Simulation summary

Compound  Space group  Case  lab value  Theory  Calculated E$_g$ [eV]
cubic Cs2MnH6  No. 225  -  -  revPBE  2.69
ordered Sn$_{0.125}$Ge$_{0.125}$Si$_{0.75}$  Cm  -  -  optB86b-vdW  0.40
ZrO$_2$  Pca2$_1$  -  ZrO2 (phase not stated): band gap = 5.8 eV (indirect)  HSE06 hybrid DFT  5.57
WMo$_2$Si$_6$  C222  (001)-oriented surface, 6.6 Å thick film  -  DFT-LDA  0.00
4H-CdI$_2$  -  2D sheet, N = 2 layers  bulk CdI2 (P63mc): band gap = 3.47 eV (an indirect gap, at an unstated temperature, from the absorption edge)  HSE06@PBE  3.17
Hg$_2$Mg$_5$ZnS$_4$Se$_4$  Imm2  -  -  DFT (PBEsol)  1.26
ZrMoTe$_8$  P422  -  -  revPBE  0.00
LiAuSn  -  (10-10) film, about 8 Å thick, with Mg for the outermost Sn  -  DFT (PBE)  0.00